First-principles data

formula & space group & case & lab value & theory & result \\
\hline
hexagonal Re1 Te4 W1 & P$\bar{6}$m2, #187 & P = 0.5 GPa & - & HSEsol & computed band gap 0.00 eV \\
monoclinic Mg1 O7 Zn6 & Cm, #8 & +1% equibiaxial strain in (001) & - & SevenNet-0 (machine-learned potential) & energy relative to the unstrained cell 0.971 meV/atom; mean in-plane stress, positive in tension 1.254 GPa \\
rutile (titanium dioxide) & - & +1% equibiaxial strain in (001) & unstrained TiO2 (rutile, P42/mnm): electronic permittivity = 7.37 (weighted mean over directions), refractive index = 2.616 (at 589 nm, lower of two principal indices), size of the birefringence = 0.28 (single crystal, synthetic) & r2SCAN+D3(BJ) & lowest optical phonon at the zone centre (negative if imaginary) 67.63 cm⁻¹; mean electronic relative permittivity 6.950; long-wavelength refractive index (mean over directions) 2.636; birefringence (extraordinary less ordinary index) 0.250 \\
monoclinic Cd4 Cu1 Ga1 O6 & P2/m, #10 & - & - & MACE-MPA-0 (machine-learned potential) & volume 12.8 Å³/atom \\
2H-silicon carbide & P6$_{3}$mc, #186 & +1.5% equibiaxial strain in (0001) & unstrained SiC (P63mc): volume = 10.34 Å³/atom (diffraction) & r2SCAN & volume 10.6 Å³/atom \\
zinc-blende beryllium selenide & - & strained +4.5% in shear between [110] and [001] & - & GFN1-xTB (tight binding) & energy relative to the unstrained cell 9.425 meV/atom; shear stress 3.950 GPa \\
monoclinic Li2 P3 & C2/m, #12 & - & - & PBE+D3(BJ) & mean distance from the P site to its 2 nearest neighbours 2.193 Å \\
matlockite-type BaFBr & P4/nmm & - & band gap = 8.3 eV (excitation spectrum threshold) & PBE & computed band gap 4.86 eV \\
orthorhombic Ge1 Ru1 Se4 & Cmmm, #65 & - & - & PBE & computed band gap 0.00 eV \\
tetragonal ordered PbS$_{0.2}$Te$_{0.8}$ & I4/mmm, #139 & - & - & HSE03 & computed smallest direct gap 0.555 eV \\
monoclinic Ge1 Hf2 O8 Ti1 & Cm, #8 & - & - & r2SCAN & mean electron mass 5.51 m_e \\
hexagonal Mo1 N6 V5 & P$\bar{6}$m2, #187 & - & - & SCAN & computed band gap 0.00 eV \\
rhombohedral ordered In$_{0.75}$Al$_{0.25}$P & R3m, #160 & - & - & MACE-MPA-0 (machine-learned potential) & volume 25.1 Å³/atom \\
monoclinic S8 Sn7 Zn1 & Cm, #8 & - & - & rev-vdW-DF2 & energy of formation -0.55 eV/atom \\
InSb3Se2Te4 & R3m & - & - & SevenNet-0+D3(BJ) (machine-learned potential) & lowest optical phonon at the zone centre (negative if imaginary) 15.65 cm⁻¹ \\
LuN & Fm-3m & -0.8% biaxial strain in the (001) plane & unstrained LuN (Fm-3m): volume = 13.53 Å³/atom (diffraction) & LDA & volume 12.5 Å³/atom \\